{"formula": "CsAg2RhF6", "sg": "R-3", "xc": "PET-OMat-S (machine-learned potential)", "volume [Å³ per atom]": 18.5}
{"formula": "C54 titanium disilicide", "sg": "Fddd", "xc": "AM05", "volume [Å³ per atom]": 13.7, "lab value": "volume = 14.14 Å³/atom (diffraction)"}